Benchmark for Rb2Mo(IO3)6 (R-3)

### Volume
| source | value | notes |
|---|---|---|
| DFT-r2SCAN | 16.29 Å³/atom | calculated |
| measured | 15.86 Å³/atom | diffraction |